Simulation summary

crystal; space group; system; measured; theory; remark; result
Al4Ni3; C2/m, no. 12; -; -; DFT-r2SCAN; -; density of states within about 0.4 eV of the Fermi level 0.254 states/eV per atom
AuW3; Fm-3m, no. 225; -; -; RPBE; -; volume 16.8 Å³ per atom
CN2Nb2Ta; I4mm, no. 107; (1 1 0) slab, thickness t = 4.4 Å; -; DFT (LDA); -; theoretical band gap 0.00 eV
Al3Ga2Sb5; Cm, no. 8; (11-20) slab, thickness t = 8.7 Å; -; DFT-PBEsol; -; theoretical band gap 0.60 eV
Ba5Si3; P4/ncc, no. 130; -; formation enthalpy = -339.2 kJ/mol (powder, Knudsen effusion vapour pressures); SevenNet-0 (machine-learned potential); -; energy of formation -0.42 eV per atom
C2NbTa; R-3m, no. 166; (0 1 0) slab, thickness t = 4.7 Å; -; DFT-PBEsol; -; "mean distance to the nearest neighbour 2.161 Å; distance between the film's outermost nuclei 3.156 Å; shortest distance between two atoms 2.108 Å"
CaF2; Fm-3m, no. 225; (1 1 1) slab, thickness t = 18.8 Å; CaF2 (Fm-3m): ionisation energy = 11.96 eV (printed as work function, Fermi energy plus half the gap); DFT-r2SCAN; -; ionization potential 8.51 eV
LiAl3; I4/mmm; (100) surface, 12.1 Å film; -; DFT-r2SCAN; -; work function 4.14 eV
rutile HfO2; -; (1 0 0) slab, thickness t = 12.1 Å; -; DFT-PBE; -; ionization potential 7.70 eV
GePd2Pt2Si3; Pm, no. 6; Al-on-Ge substitution, 1 out of 4; -; DFT-PBEsol; -; "lattice constant a 5.582 Å; lattice constant b 3.570 Å; lattice constant c 6.019 Å; mean distance from the doped site to its 8 nearest neighbours 2.625 Å; change in volume per atom -0.361 %"
La2S3Y; Immm, no. 71; -; -; DFT-PBE; -; mean distance from Y to its 6 nearest neighbours 2.821 Å
diaspore (AlHO2); Pnma, no. 62; (0 1 0) slab, thickness t = 7.1 Å; -; DFT-PBEsol; -; ionization potential 6.57 eV
CrB-type CaSi; Cmcm, no. 63; -; volume = 24.22 Å³/atom (diffraction); MACE-MPA-0 (machine-learned potential); -; volume 23.6 Å³ per atom
Ag2NiSn; P4/nmm, no. 129; neutral Ag antisite on the Sn site, pure-element reservoirs, 32-atom supercell; -; DFT-PBEsol; doubtful; defect formation energy 0.58 eV
HfMoSi; Pnma, no. 62; (1 0 0) slab, thickness t = 10.4 Å; -; WC; -; density of states within about 0.2 eV of the Fermi level 0.646 states/eV per atom
Cl3CsIRb3; Pm-3m, no. 221; Se-on-I substitution, 1 out of 4; -; DFT-PBE; -; substitution energy 2.37 eV
TiSn3Si4S16; I-4m2; -; -; DFT (LDA); -; hole mass (harmonic mean over directions) 1.052 m_e
HfZr3Nb2N6; P-6m2; neutral Zr vacancy (site 1 of 2), 48-atom cell; -; DFT-PBEsol; -; density of states within about 0.4 eV of the Fermi level 0.287 states/eV per atom
B1 AsIn; -; -; AsIn (F-43m): volume = 27.79 Å³/atom (diffraction); DFT-PBE; -; volume 23.8 Å³ per atom
WC-type MoP; -; (11-20) slab, thickness t = 8.0 Å; -; DFT-PBEsol; -; surface energy 2.77 J/m²
Sb2Se25; C2, no. 5; long dopant–dopant distance; -; DFT-PBEsol; -; interaction energy of the pair (negative for attraction) -0.086 eV
N2ScTi; P4/mmm, no. 123; -; -; PET-OMat-S (machine-learned potential); -; "highest zone-centre vibration of the computed cell 579.9 cm⁻¹; energy of mixing from ScN and TiN in the Fm-3m structure 31.28 meV/atom"
MgS3Zn2; P3m1, no. 156; Se-on-S substitution (site 5 of 6), 1 out of 24; -; DFT-PBEsol; -; substitution energy 0.57 eV
Al2GaInO6; R3, no. 146; -; -; DFT (LDA); -; energy of formation -2.56 eV per atom
Cr4Mo3WN8; P-3m1; -; -; DFT-PBEsol; doubtful; density of states within about 0.4 eV of the Fermi level 0.642 states/eV per atom
HfSSe; P-3m1; sheet, 4 layers; -; DFT (LDA); -; electron affinity 5.45 eV
BeCd2; C2/c, no. 15; -; -; WC; -; density of states within about 0.4 eV of the Fermi level 0.268 states/eV per atom
Ge; -; (1 1 1) slab, 10.0 Å slab, dangling bonds saturated with H; -; DFT (LDA); -; electron affinity 3.37 eV
AsIMg2; P3m1, no. 156; neutral Mg vacancy (4-fold site), 36-atom supercell, -0.75% in-plane biaxial strain, (0001)-oriented in the ordered crystal's frame, pure-element reservoirs; -; PET-OMat-S (machine-learned potential); -; defect formation energy 1.44 eV
HfTi2N3; P-3m1; Zr substituting for Hf, 1 in 4; -; DFT-PBE; -; "lattice constant a 3.095 Å; lattice constant c 7.497 Å; mean distance from the doped site to its 6 nearest neighbours 2.248 Å; change in volume per atom 0.265 %"
In4SSe3; C2/m, no. 12; nanosheet, layer number N = 1; -; r2SCAN+D3(BJ); doubtful; electron affinity 4.27 eV
CdZnSe2; P3m1; -; -; DFT (LDA); -; "lattice constant a 4.072 Å; lattice constant c 6.756 Å; density 5.748 g/cm³; mean distance to the nearest neighbour 2.461 Å; shortest distance between two atoms 2.410 Å"